Calculated properties

## 3R-WS2 (space group R3m), +2.4% biaxial strain in the (0001) plane, other dimensions held
rev-vdW-DF2 results
strain energy per atom: 17.30 meV per atom
half-trace of the in-plane stress tensor (compression negative): 6.493 GPa

## Mo2CGe (space group R3m)
SevenNet-0 (machine-learned potential) results
bulk modulus B: 182 GPa

## SrInAgSe3 (space group Cmcm), on the lattice of SrYAgSe3
r2SCAN meta-GGA results
min. optical phonon freq. at Γ (imag. as negative): -30.67 cm^-1

## aluminum phosphide (space group P4_2/mnm, No. 136), -1.5% biaxial strain in the (100) plane
SG4 results
strain energy per atom: 2.155 meV per atom
half-trace of the in-plane stress tensor (compression negative): -1.069 GPa

## MoPt (space group Amm2)
HSE06 hybrid DFT results
computed energy gap: 0.00 eV

## BiAlScLiO6 (space group R3, No. 146), +1.5% uniaxial strain along [1-100]
PET-OMat-S (machine-learned potential) results
V/N: 11.4 Å^3/atom

## CdBeO2 (space group I-42d, No. 122), at 6 GPa
GW (G₀W₀@r²SCAN) results
computed smallest valence-to-conduction band gap at the same k-point: 3.319 eV

## TlAgCs2Cl5F (space group I4mm, No. 107)
DFT-LDA results
remark: doubtful: it includes the strain energy of another functional's geometry
formation energy referenced to the Fm-3m phases of Cs2AgTlF6 and Cs2AgTlCl6: 17.48 meV per atom

## BiMgRbCl6 (space group P312, No. 149)
DFT (PBEsol) results
remark: without LO-TO splitting
highest phonon wavenumber at q = 0 (without LO–TO splitting): 283 cm^-1

## BiZnRb (space group P-6m2, No. 187)
HSE06 hybrid DFT results
average DOS within approximately ±0.2 eV of the Fermi level: 0.044 states/eV per atom

## D022 Ni3V (space group I4/mmm, No. 139), -0.8% uniaxial strain along [001]
CHGNet 0.3.0 (machine-learned potential) results
strain energy per atom: 0.108 meV per atom
uniaxial stress (+ tensile, − compressive): -0.359 GPa

## AlZr2Ag (space group P4/mmm, No. 123), on the lattice of MgZr2Al
HSE12s results
computed energy gap: 0.00 eV

## Bi2Se2Te (space group Cm, No. 8)
PET-OMAD-S+D3(BJ) (machine-learned potential) results
maximum zone-centre phonon frequency ω_max of the modelled cell: 164.8 cm^-1

## Rb2CdF4 (space group I4/mmm), -0.8% biaxial strain in the (001) plane
DFT (PBEsol) results
strain energy per atom: 0.619 meV per atom
half-trace of the in-plane stress tensor (compression negative): -0.646 GPa

## SnTiS4 (space group I-4, No. 82)
r2SCAN meta-GGA results
enthalpy of formation: -0.85 eV atom⁻¹

## AlInCaCl5F (space group P1, No. 1)
DFT (PBEsol) results
isotropic aggregate VP: 3.098 km s⁻¹
polycrystalline transverse sound velocity: 1.644 km s⁻¹
elastic-constant Debye temperature TD: 186.1 K

## TiV3CN3 (space group Pm-3m)
DFT (PBEsol) results
νH: 0.253
isotropic aggregate VP: 9.861 km s⁻¹
polycrystalline transverse sound velocity: 5.674 km s⁻¹
elastic-constant Debye temperature TD: 911.4 K

## sodium hexafluoroniobate (space group Fm-3m, No. 225)
evGW0@PBEsol results
computed energy gap: 11.43 eV

## Al2Ni4ZrSc (space group P-6m2, No. 187)
HSE06 hybrid DFT results
computed energy gap: 0.00 eV

## MnPb2TeO6 (space group Fm-3m, No. 225)
DFT (PBEsol) results
remark: not the ground state
maximum local spin moment: 4.022 μB

## Au2Rb6IBr3 (space group C2, No. 5)
PET-MAD-S 1.6+D3(BJ) (machine-learned potential) results
remark: without LO-TO splitting
highest phonon wavenumber at q = 0 (without LO–TO splitting): 107 cm^-1

## ZnCdTe2 (space group Pmm2, No. 25)
r2SCAN meta-GGA results
enthalpy of formation: -0.55 eV atom⁻¹

## Ge2C (space group I-4m2, No. 119)
optB86b-vdW results
enthalpy of formation: 0.52 eV atom⁻¹

## ScAl3Ir4 (space group Im-3m)
DFT (PBEsol) results
enthalpy of formation: -0.96 eV atom⁻¹

## MoHf4 (space group I4/m, No. 87)
DFT (PBEsol) results
min. optical phonon freq. at Γ (imag. as negative): 52.09 cm^-1

## Ge3Si2C3 (space group Fmm2, No. 42)
HISS results
V/N: 13.1 Å^3/atom

## rhombohedral aluminum carbide (space group R-3m, No. 166), -1% biaxial strain in the (10-10) plane
HSE06 hybrid DFT results
computed energy gap: 2.07 eV
experiment: unstrained Al4C3 (R-3m): band gap = 3.0 eV (approximate value)

## Ir3Fe (space group P2/m, No. 10)
DFT (PBEsol) results
net spin moment: 0.00 μB per atom

## PtAg4Sn (space group C2/m)
DFT (PBEsol) results
remark: without LO-TO splitting
highest phonon wavenumber at q = 0 (without LO–TO splitting): 182 cm^-1

## NaK3N4F2 (space group Cm, No. 8)
r2SCAN meta-GGA results
V/N: 16.8 Å^3/atom

## Ba5OSe4 (space group Immm)
DFT (PBEsol) results
conduction-band effective mass: 0.55 mₑ

## Ta3N5 (space group Cmcm)
r2SCAN meta-GGA results
lattice parameter along the a axis: 3.872 Å
lattice constant b: 10.26 Å
length of lattice vector c: 10.30 Å
D_calc: 9.950 g/cm³
average nearest-neighbor distance: 1.994 Å
average distance between Ta and its 6 nearest neighbours: 2.087 Å
experiment: a = 3.886, b = 10.212, c = 10.262 Å (diffraction, on the paper's own axes), density = 9.85 g/cm³